Computed values

A sheet of MoSSe in Cm (1 layer) was studied in HSE06@PBE, where its computed minimum direct energy gap equals 2.005 eV.
Within PBE+D3(BJ), a (110)-oriented gallium phosphide surface (slab thickness = 15.4 Å) is found to have a computed minimum direct energy gap of 1.816 eV. When bulk GaP (F-43m) is measured, the smallest direct gap is 2.9 eV (0 K).
Within GGA-PBEsol, the (001) surface of RuTe2 in Pa-3 (9.6 Å film) is found to have a computed minimum direct energy gap of 0.444 eV.
Within HSE, a (112̄0)-oriented MgO₂Zn surface in P3m1, no. 156 (slab thickness = 4.9 Å) is found to have a computed minimum direct energy gap of 3.813 eV. As measured, MgO2Zn (alloy, P63mc) has a band gap of 4.5 eV (film).
The (11-20) surface of GaTaC2 in R3m (5.2 Å film) was studied in GGA-PBEsol (remark: doubtful: the gap is so narrow that the bands may be crossed or inverted), where its computed minimum direct energy gap equals 0.647 eV.
A slab model of the (001) surface of silver chloride (~11 Å thick, outermost Ag replaced by Li) was studied in PBE0@PBE, where its computed minimum direct energy gap equals 5.673 eV.
a (112̄0)-oriented ClFLi₂ surface in P3m1, no. 156 (slab thickness = 7.1 Å) was studied in r2SCAN0+D4, where its computed minimum direct energy gap equals 8.068 eV.
C₃F₂K₂O₉Pb₃ in P6₃/mmc, no. 194 was studied in PBE+D3(BJ), where its computed minimum direct energy gap equals 3.419 eV.
GeSiO4 in P21 was studied in HSE06@PBE, where its computed minimum direct energy gap equals 6.318 eV.
a (111)-oriented germanium surface (H-terminated 6.7 Å slab) was studied in r²SCAN, where its computed minimum direct energy gap equals 0.826 eV.
tetragonal BaO2 in I4/mmm was studied in HSE06@PBE, where its computed minimum direct energy gap equals 3.895 eV.
Within HSE06@PBE, a (100)-oriented AgFSSr surface in P4/nmm, no. 129 (slab thickness = 6.1 Å) is found to have a computed minimum direct energy gap of 1.627 eV.
Within HSE, the (110) facet of orthorhombic tridymite (silica) in C222₁, no. 20 (slab thickness = 4.4 Å) is found to have a computed minimum direct energy gap of 7.262 eV. Experiment gives bulk SiO2 (P42/mnm) an optical gap of 8.75 eV (single crystal, 290 K, optical absorption threshold).
The (001) surface of WTiO4 in P21/c (5.0 Å film) was studied in GGA-PBE, where its computed minimum direct energy gap equals 0.392 eV.
A 2D sheet of BrClN₂Zr₂ in R3m, no. 160 (2 monolayers) was studied in PBE+D3(BJ), where its computed minimum direct energy gap equals 1.807 eV.
Within HSE06@PBE, the (0001) surface of Ag3AuS2 in R32 (5.5 Å film) is found to have a computed minimum direct energy gap of 1.690 eV.
Within PBE0@PBE, a sheet of AlCl3 in C2/m (5 layers) is found to have a computed minimum direct energy gap of 7.481 eV.
Within vdW-DF, a sheet of SnPtS4 in C2/m (2 layers) is found to have a computed minimum direct energy gap of 1.360 eV.
a (010)-oriented AlAsInP surface in Pm, no. 6 (slab thickness = 6.1 Å) was studied in PBE0@PBE, where its computed minimum direct energy gap equals 1.791 eV.
Within DFT-LDA, Cl₂P₂TiZr in Pm, no. 6 is found to have a computed minimum direct energy gap of 1.525 eV.
The (11-20) surface of CuInSSe in R3m (8.0 Å film) was studied in GGA-PBE, where its computed minimum direct energy gap equals 0.366 eV. In experiments on bulk CuInSSe (alloy, I-42d), the band gap is 1.2 eV.
Within GLLB-SC, a 2D sheet of PtSSe₃Sn in Pm, no. 6 (2 monolayers) is found to have a computed minimum direct energy gap of 1.605 eV.
The (001) surface of rock-salt RbCl in Fm-3m (9.8 Å film) was studied in DFT-LDA, where its computed minimum direct energy gap equals 4.574 eV. Measurements on bulk RbCl (Fm-3m) find a band gap of 8.3 eV.
Within HSE06+D3(BJ)-ATM, a 2D sheet of MoSe₄W in Pmmn, no. 59 (2 monolayers) is found to have a computed minimum direct energy gap of 1.847 eV. As measured, bulk MoSe4W (alloy, P63/mmc) has a smallest direct gap of 1.56 eV (optical absorption at room temperature).
a (101̄0)-oriented wurtzite aluminum antimonide surface in P6₃mc, no. 186 (slab thickness = 7.6 Å) was studied in GGA-PBE, where its computed minimum direct energy gap equals 1.159 eV. Experimentally, bulk AlSb (zincblende, F-43m) has a smallest direct gap of 2.39 eV (0 K).
A 2D sheet of HfSSe in P6₃mc, no. 186 (3 monolayers) was studied in vdW-DF-cx, where its computed minimum direct energy gap equals 0.876 eV.
A 2D sheet of Ga₂SSe in P6₃mc, no. 186 (3 monolayers) was studied in HSE06@PBE, where its computed minimum direct energy gap equals 2.166 eV.
Within HSE06@PBE, a sheet of In2SeS in P63mc (1 layer) is found to have a computed minimum direct energy gap of 2.553 eV.
The (010) surface of Ga2Al3NP4 in Cm (5.6 Å film) was studied in GGA-PBE, where its computed minimum direct energy gap equals 0.761 eV.
Within DFT-LDA, a slab model of the (010) surface of F₂N₂SiZr (slab thickness of about 7 Å, indexed in the ordered cell, F atoms nearest the surface replaced with Br) is found to have a computed minimum direct energy gap of 2.796 eV.
a (010)-oriented Cd₃O₄Zn surface in C2/m, no. 12 (slab thickness = 4.9 Å) was studied in r2SCAN0+D4 (remark: doubtful: the step to a band edge, which was taken from another method's bands, may not hold here), where its computed minimum direct energy gap equals 1.186 eV. As measured, bulk Cd3O4Zn (alloy, Fm-3m) has an optical gap of 2.8 eV.
a (100)-oriented strontium bromide surface in Pnma, no. 62 (slab thickness = 17.3 Å) was studied in GGA-PBEsol, where its computed minimum direct energy gap equals 4.136 eV.